According to MACE-MPA-0 (machine-learned potential), Ba4Zr3PbO12 (space group Im-3m) has a ΔHf of -2.99 eV atom⁻¹.
According to DFT (LDA), CdAlGaSe2Te2 (space group C2) has a theoretical energy gap of 1.29 eV.
According to hybrid DFT (HSE06), Ba2AuSb (space group Fm-3m) (+4.5% biaxial strain in the (001) plane) has a theoretical energy gap of 0.81 eV.
At the PET-OMat-S (machine-learned potential) level, WNbC2 (space group R3m) shows a ΔHf of -0.17 eV atom⁻¹.
At the MS-PBEl level, Nb2Cu (space group P4/nmm) shows a cell volume per atom of 15.9 Å³ per atom.
Experiment gives unstrained ZnGeN2 (Pna21) a volume of 11.40 Å³/atom (diffraction). According to SevenNet-l3i5 (machine-learned potential), ZnGeN2 (space group R-3m) ((10-10)-plane biaxial strain: -1%) has a cell volume per atom of 9.9 Å³ per atom.
According to DFT (r2SCAN), Sn2Pb3Se2Te3 (space group R3m) has a crystal density of 7.342 g/cm³, an avg. NN distance rNN of 3.119 Å, a lattice constant a of 4.473 Å, a lattice constant c of 54.81 Å and an average distance from the Pb site to the atoms in its nearest-neighbour shell of 3.158 Å.
According to PET-MAD-S 1.6 (machine-learned potential), MoRu2Si (space group P4/mmm) has a second-order elastic constant C44 of 118.9 GPa, a VRH Poisson's ratio of 0.305, a polycrystalline longitudinal sound velocity of 6.222 km s⁻¹, an aggregate shear-wave velocity VS of 3.298 km s⁻¹ and a Debye temperature (elastic) of 461.8 K.
According to PET-OMat-S+D3(BJ) (machine-learned potential), CaMgAsI (space group R-3m) has a lowest Γ-point phonon frequency excluding acoustic modes (imaginary reported as negative) of 40.74 cm⁻¹.
At the HISS level, Zr4SnPN2 (space group P-6m2) shows a cell volume per atom of 16.0 Å³ per atom.
At the hybrid DFT (HSE06) level, VMo3Cu4Al4 (space group I4mm) (at 4 GPa) shows a theoretical energy gap of 0.00 eV.
At the PBEsol+DMFT level, VTaC (space group P2_1/m) shows a largest lasting magnetic moment of any d shell in the paramagnetic regime of 0.133 μ_B, a largest instantaneous d-electron local moment of 1.779 μ_B and a m*/m_band of 1.156.